Q: What does vdW-DF-C09 give for Hf₆RhPb₂ in P6̄2m ([0001] axis strained uniaxially by +2%)?
A: The calculated band gap Eg is 0.00 eV.

As measured, C18H8N4O2 (C2/m) has a = 10.591, b = 16.035, c = 3.802 Å (296 K, X-ray diffraction, on the paper's own axes).
Task: estimate the HSE06+D3 result for C₁₈H₈N₄O₂ in C2/m.
Answer: a 10.42 Å, length of lattice vector b 15.92 Å, unit-cell parameter c 3.823 Å, mass per unit volume 1.644 g/cm³, mean nearest-neighbour distance 1.199 Å and interaxial angle β in the conventional cell 95.83 °

In experiments on BaSi2 (Pnma), the smallest direct gap is 1.39 eV (film, 500 nm, 295 K, direct absorption edge from photocurrent spectrum).
Task: estimate the r2SCANh result for orthorhombic barium disilicide in Pnma ((100) biaxial strain, ε = +3.6%).
Answer: calculated Eg^dir 1.477 eV

Measurements on unstrained Cu3N (anti-ReO3, Pm-3m) find an optical gap of 1.92 eV (UV-vis absorption).
Task: estimate the r2SCAN+D3(BJ)-ATM result for copper(I) nitride in Pm3̄m ((110) biaxial strain, ε = -1.6%) (remark: doubtful: the gap is so narrow that the bands may be crossed or inverted).
Answer: calculated band gap Eg 0.05 eV

Q: What does LDA give for Ag₃BrI₂ in Imm2?
A: The average volume per atom is 30.6 Å³ per atom.

Q: What does r2SCAN give for CrFe₃Te₄ in P4̄3m ((001) biaxial strain, ε = -3%)?
A: The electronic density of states near the Fermi level (within about 0.2 eV) is 0.850 states/eV per atom, the spin polarisation near the Fermi level is -2.63 % and the maximum spin magnetic moment on a single atom is 2.749 μB.

Task: estimate the HSE06+D3(BJ) result for C₁₀H₈N₂S₂ in P2₁/c.
Answer: calculated band gap Eg 3.54 eV

Q: What does PBEsol give for Cd₂In₃MnS₈ in R3̄m (in the Mg₂In₃MnS₈ lattice)?
A: The optical reflectivity at a wavelength of 589 nm is 27.82 %, the optical constant n at 589 nm is 3.035, the 589 nm extinction coefficient is 0.734, the optical constant n at 193 nm is 2.116 and the 193 nm extinction coefficient is 2.013.

Task: estimate the TM result for TiSn₂S₅Se in Cm.
Answer: conduction-band effective mass 1.20 mₑ

Q: What does SevenNet-l3i5 (machine-learned potential) give for Rh₂Pd₇ in Fmmm?
A: The E_f is 0.04 eV/atom.

Task: estimate the SCAN result for BaHfN₂O₈ in P3̄m1.
Answer: conduction-band effective mass 0.73 mₑ

Task: estimate the vdW-DF2 result for Pb₅ZnSe₆ in C2/m ([001] axis strained uniaxially by +1%).
Answer: hole conductivity effective mass (directional harmonic mean) 0.326 mₑ

Q: What does vdW-DF-cx give for Sc6Si2BC in C2/m (remark: doubtful: it includes the strain energy of another functional's geometry)?
A: The E_f is -0.60 eV/atom.

Task: estimate the PET-OMat-S (machine-learned potential) result for Cd₂Hg₅S₇ in R3m.
Answer: average volume per atom 26.8 Å³ per atom

Task: estimate the PBEsol result for SrCa₂In₂As₄ in P1̄ (P1̄-type ordering) (remark: doubtful: the gap is so narrow that the bands may be inverted).
Answer: hole conductivity effective mass (directional harmonic mean) 0.175 mₑ

In experiments on C4H10N12O8 (C2/c) at ambient pressure, the volume is 10.27 Å³/atom (296 K, diffraction).
Task: estimate the rVV10 result for C₄H₁₀N₁₂O₈ in C2/c (pressurized to 6 GPa).
Answer: average volume per atom 8.2 Å³ per atom

Task: estimate the MS-PBEl result for Al₈C₂S₇O in Cm.
Answer: average volume per atom 19.0 Å³ per atom

Q: What does MN15-L give for CoPt₃ in Pm3̄m?
A: The calculated band gap Eg is 0.00 eV.

Task: estimate the r2SCAN+D3(BJ) result for silver tetrachloroaurate in C2/m ([001] axis strained uniaxially by +3%).
Answer: strain-induced change in total energy 1.744 meV/atom and σ (uniaxial, tension positive) 0.812 GPa

Task: estimate the MS0 result for SrPtBr6 in R-3.
Answer: calculated Eg^dir 1.923 eV

Q: What does PBEsol give for Sr₂CaRuO₆ in I4/m?
A: The electronic density of states near the Fermi level (within about 0.2 eV) is 0.426 states/eV per atom, the spin polarisation near the Fermi level is 81.87 % and the maximum spin magnetic moment on a single atom is 1.244 μB.

Task: estimate the PBEsol result for Ba₃Mg₆Pt₃Ag₂Au in Fmm2 ((010) biaxial strain, ε = +1.5%).
Answer: strain-induced change in total energy 2.901 meV/atom and mean in-plane stress σ∥ (positive = tensile) 1.268 GPa

In the lab, Cu3AsS4 (Pmn21) shows a volume of 18.37 Å³/atom (diffraction).
Q: What does PBEsol give for Cu₃AsS₄ in Amm2 (remark: doubtful: it relaxed to a cell whose proportions differ from the given one's by over 8%)?
A: The average volume per atom is 18.1 Å³ per atom.

Q: What does HISS give for Mn₆Te₅S in R3 ([112̄0] axis strained uniaxially by -0.8%)?
A: The average volume per atom is 24.0 Å³ per atom.

Q: What does r2SCANh give for KUO3 in Pm-3m?
A: The magnetization M is 0.20 μ_B/atom.

Q: What does r2SCAN give for Au2PdSn4 in R-3m?
A: The mass per unit volume is 10.06 g/cm³, the mean nearest-neighbour distance is 2.767 Å, the a is 4.432 Å, the unit-cell parameter c is 28.41 Å and the mean bond length between the Pd site and its 8 nearest neighbours is 2.794 Å.

Task: estimate the PBEsol result for RhPtCu₂Al₂ in Fmm2.
Answer: E_f -0.21 eV/atom

Q: What does HSE06 give for Sr₂CoAl₂O₆ in C2/m?
A: The magnetization M is 0.27 μ_B/atom.

Task: estimate the HSE06 result for Zr3NbTa6Si8 in P1.
Answer: electronic density of states near the Fermi level (within about 0.4 eV) 0.334 states/eV per atom

Q: What does PET-OMAD-S (machine-learned potential) give for SrCu₄Sn in F4̄3m (remark: without LO-TO splitting)?
A: The ω_max(Γ) is 217 cm⁻¹.

Task: estimate the LDA result for Ba₄NiAgO₈ in Cmmm ([100] axis strained uniaxially by +2%).
Answer: electronic density of states near the Fermi level (within about 0.4 eV) 0.856 states/eV per atom, spin polarisation near the Fermi level -19.16 % and maximum spin magnetic moment on a single atom 0.337 μB

Task: estimate the r2SCAN+D3(BJ) result for Sr₃Pd₇Cu₂ in R3̄m (pressurized to 2.5 GPa).
Answer: average volume per atom 18.0 Å³ per atom